PET-OMat-S (machine-learned potential) predicts that FeCo6Pt [P4/mmm] (-1.5% biaxial strain in the (110) plane) has an atomic volume of 11.3 Å^3/atom.

DFT (PBE) gives AlB2-type ScB2 [P6/mmm, no. 191] (-1% uniaxial strain along [1-100]) an atomic volume of 10.0 Å^3/atom. Experiment gives unstrained ScB2 (P6/mmm) a volume of 10.08 Å³/atom (diffraction).

GFN1-xTB (tight binding) gives C5Si3 [P3m1] (remark: doubtful: it relaxed to a cell whose proportions differ from the given one's by over 8%) an atomic volume of 10.1 Å^3/atom.

DFT (PBE) predicts that Ho6Co2In [Immm] has an atomic volume of 24.8 Å^3/atom.